At the PBEsol level, K2PtCl6-type Rb2TiCl6 shows an average volume per atom of 27 Å^3/atom. In experiments on Rb2TiCl6 (Fm-3m), the volume is 27.13 Å³/atom (diffraction).